Cs3Ba4(CO3)3F5 (P63mc): theory against experiment

Volume. Measurements give 18.22 Å³/atom (293 K, diffraction). Calculations give 18.23 Å³/atom with r2SCAN.